W-Ir compound WIr2 (Pnma); derived from the RPA on the volume (on r²SCAN's orbitals); density (RPA): 21.40 g cm⁻³
Li3P11 (lithium phosphide) (Cm); derived from diffusion Monte Carlo on cohesion (with LDA's fixed nodes) and from the RPA on formation and cohesion (on r²SCAN's orbitals); cohesive-energy deficit in the random-phase approximation (RPA): 0.05 eV per atom
Ba2LaFe3O9 (barium lanthanum iron oxide) (P4/mmm); r2SCAN; calculated density: 6.60 g cm⁻³; E_hull (compound itself excluded from the hull): 16 meV per atom; cohesive energy: 5.58 eV per atom; D(EF): 0.13 per eV per atom
Fe3GaSi2 (iron gallium silicide) (P6/mmm); r2SCAN; total magnetic moment per atom: 0.00 μB/atom
Zr-Sn compound Zr5Sn3 (P63/mcm), (11-22) slab; PBEsol; surface energy per unit area: 1.69 J/m²
Bi6TeO12 (R-3); r²SCAN+rVV10; calculated density: 8.97 g cm⁻³; E_hull (compound itself excluded from the hull): 17 meV per atom; cohesive energy: 4.05 eV per atom
Al2GeO5 (Cmcm); r2SCAN; compression modulus: 217 GPa
Sc-Pd-Ga compound ScPdGa (Pnma); r2SCAN; calculated density: 7.10 g cm⁻³; E_hull (compound itself excluded from the hull): -45 meV per atom; cohesive energy: 4.55 eV per atom; D(EF): 0.45 per eV per atom
Mn-Cu-Ga compound MnCuGa (P63/mmc), (10-13) slab; r2SCAN; surface energy per unit area: 1.39 J/m²
CuAlTe2 (I-42d), (110) surface; r2SCAN; surface energy per unit area: 0.39 J/m²
Ti-Mo-Pb compound Ti2MoPb (P4/mmm); r2SCAN; total magnetic moment per atom: 0.00 μB/atom
ferric titanate (C2/c); r²SCAN+U; calculated density: 4.74 g cm⁻³; E_hull (compound itself excluded from the hull): 32 meV per atom [experiment: density 4.81 g/cm³ (monoclinic, V3O5 type, single crystal, directly measured density, not X-ray)]
Sr2Bi (I4/mmm); the RPA on formation and cohesion (on r²SCAN's orbitals); ACFDT-RPA formation energy: -0.91 eV per atom; RPA cohesive energy: 2.77 eV per atom
YBi2Cu2O4Se2 (I4/mmm), double counting: following, kelvin: 600; r²SCAN+DMFT at 600 K; magnetic-ion share of the DMFT DOS at the gap edge where that share is smaller (0 if gapless or if a wide band sets the gap): 0.00 %
Nb4N5 (niobium nitride) (I4/m); r2SCAN; total magnetic moment per atom: 0.00 μB/atom
CaBe2As2 (calcium beryllium arsenide) (P-3m1); AFQMC on cohesion (against r²SCAN); change in cohesive energy on going from DFT to auxiliary-field QMC: -0.15 eV per atom
ilmenite-type CuVO3 (R-3); r²SCAN+U; computed minimum direct band gap: 1.13 eV
ScZr6N8 (scandium zirconium nitride) (Fm-3m); r2SCAN; modulus of rigidity: 169 GPa; E: 411 GPa
NiZr2Te4 (nickel zirconium telluride) (Cm); r²SCAN+rVV10; mean atomic volume: 26.1 A^3/atom
realgar (As4S4) (P21/c), (120) surface; r²SCAN+rVV10; surface energy per unit area: 0.19 J/m²
KLiSO4 (P31c); r²SCAN+rVV10; mean atomic volume: 13.8 A^3/atom [experiment: KLiSO4 (P63): volume 14.12 Å³/atom (diffraction)]
ZnBeGe2N4 (I-4); r2SCAN; calculated density: 5.59 g cm⁻³; E_hull (compound itself excluded from the hull): 38 meV per atom; cohesive energy: 4.54 eV per atom
Fe6CoGe (R-3m); r2SCAN; total magnetic moment per atom: 2.15 μB/atom
Cs2PBr5 (I4mm); diffusion Monte Carlo on cohesion (with LDA's fixed nodes, against r²SCAN); DMC correction to E_coh: 0.03 eV per atom